Calculated properties

Sr₇Mn₄O₁₅ (space group P2₁/c, monoclinic) by r²SCAN => net magnetization 0.00 μB per atom
Hf₈Ti₈Pd₄₈C (space group P3m1, trigonal), nonmagnetic calculation by r²SCAN => average volume per atom 15.2 Å^3/atom
BaTl8 (space group I4/mmm), (001) surface by r2SCAN+rVV10 => E_vac − EF 3.48 eV
FeIr7 (space group P4/mmm) by r²SCAN => formation enthalpy -0.05 eV/atom
AgAl₃As₂Te₂(001) (space group P-4m2, tetragonal) by HSE06, as a correction to r2SCAN+rVV10 => HSE06 ionisation potential (IP) 4.62 eV, depth of the HSE06 conduction band edge below the vacuum level at the most stable surface 3.15 eV
PrGd7Mo12O48 (space group Cm) by r²SCAN (remark: 4f moments left out; the magnetic order is undecided) => maximum local magnetic moment 6.86 μ_B, magnetic polarization J 0.07 T, energy of the lowest non-ferromagnetic order relative to the ferromagnetic state 0.0 meV per magnetic atom
ilmenite-type CdGeO₃ by r²SCAN => self-trapped hole (STH) level above Ev 1.44 eV, self-trapping energy EST of a hole 0.44 eV
HfTiN₂ (space group P4/mmm, tetragonal) by r²SCAN => elongation ratio of the Wulff shape 1.05, ECS flatness 1, mean surface energy of the equilibrium morphology 1.58 J/m^2, formation energy of a 5 nm nanoparticle -1.728 eV/atom, equilibrium morphology sphericity 0.81
Bi₂Sn₃Te₆ (space group R-3m, rhombohedral) by r2SCAN+rVV10 => average volume per atom 33.4 Å^3/atom
RuGa31Sb24As8 (space group Cm) by r2SCAN+rVV10 => calculated Eg 0.23 eV
SnNb2O6 (space group C2/c) by HSE06 => calculated Eg 2.45 eV; vs measured: optical gap = 2.33 eV (roughly, with about 2.45 eV in most powders from a flux, at an unstated temperature, by diffuse reflectance)
Sc₃SiN₂ (space group P6₃/mmc, hexagonal) by r²SCAN => elongation ratio of the Wulff shape 2.06, ECS flatness 1, fractional area of the dominant set of symmetry-equivalent faces on the Wulff polyhedron 57 %, mean surface energy of the equilibrium morphology 1.71 J/m^2, formation energy of a 5 nm nanoparticle -1.441 eV/atom, equilibrium morphology sphericity 0.87
BiRu2O6 (space group P-31m), (10-12) surface by r²SCAN => surface energy per unit area 0.90 J/m^2
La3BeScS7 (space group P63) by a calculation of effective masses (r2SCAN on HSE06's structure, without spin-orbit coupling) => electron DOS mass 4.38 m_e, density of states effective mass of holes mdh 1.84 m_e, direction-averaged hole mass 1.09 m_e, minimum CB to CB+1 separation ΔE_min around the CBM 0.99 eV, lightest principal electron mass 0.40 m_e, absolute CBM offset between spin channels 0.00 eV
Sr2Pd2Bi3 (space group Cmcm) by r2SCAN+rVV10 => energy cost of the most favourable interchange of two atoms of different species 0.25 eV
Fe₃Ni₅ (space group I4/mmm, tetragonal) by r²SCAN => average volume per atom 11.0 Å^3/atom
RbBiSiS₄ (space group P2₁/c, monoclinic) by r²SCAN => mass per unit volume 3.92 g cm⁻³, signed distance to the hull of all other phases (positive above) -24 meV/atom, cohesive energy of the solid 3.72 eV/atom; vs measured: RbBiSiS4 (monoclinic): density = 4.015 g/cm³ (153 K, X-ray density)
Pb₁₅CrTe₁₆ (space group Im-3m, cubic) by HSEsol => calculated Eg 0.00 eV
KDyZnSe₃ (space group Cmcm, orthorhombic) by r2SCAN+rVV10 (remark: 4f moments left out) => net magnetization 0.00 μB per atom
Sr8Hf7WN16 (space group C2/m) by r2SCANh => calculated Eg 0.00 eV
Zr3N (space group R-3c), neutral N vacancy, N-rich by r²SCAN => E_form 4.07 eV
inverse spinel Zn₂SnO₄ (space group Imma, orthorhombic) by r²SCAN => average volume per atom 11.6 Å^3/atom
Sc3SnN2 (space group P63/mmc), (10-11) surface by r2SCAN+rVV10 => surface energy per unit area 1.71 J/m^2
ZrVGe(111) (space group P4/nmm, tetragonal) by r²SCAN => E_vac − EF 4.31 eV
SrMg2O3 (space group Immm), interstitial Cd by r2SCAN, against HSE06's band edges => defect donor level below the conduction band edge 2.04 eV, defect acceptor level above the valence band edge 4.49 eV, energy separation between the deepest defect level and the nearest band edge 2.10 eV
AgMgGaSe3 (space group P21), (101) surface by r²SCAN => surface energy per unit area 0.32 J/m^2
Ca8ZrTi7O24 (space group I4/m), (100) surface by r²SCAN => surface energy per unit area 1.31 J/m^2
grumiplucite (Bi2HgS4) (space group C2/m), (001) surface by r2SCAN+rVV10 => surface energy per unit area 0.32 J/m^2
BiTaO₄(110) (space group Pbcn, orthorhombic) by r2SCAN+rVV10 => electron affinity (semilocal DFT) 2.68 eV, depth of the valence band maximum below the vacuum level in semilocal DFT 5.98 eV
Gd₂W₄O₁₅ (space group P2₁/c, monoclinic), oxygen self-interstitial (Oᵢ) by r²SCAN => binding energy Eb of one inserted O atom -0.95 eV, partial atomic volume of a single added O atom -2.1 Å^3, change in total magnetization of the cell upon insertion of one O atom 0.00 μ_B
Cd2Zn (space group Fm-3m) by r²SCAN => bulk modulus 56 GPa
BaHf(BO3)2 (space group R-3c) by a search for hops corrected in HSE06 (with a learned potential, which alone relaxed some or all structures) (remark: here with no correction for the supercell's size) => Em (Cu_i, lowest-barrier path, HSE06) 0.146 eV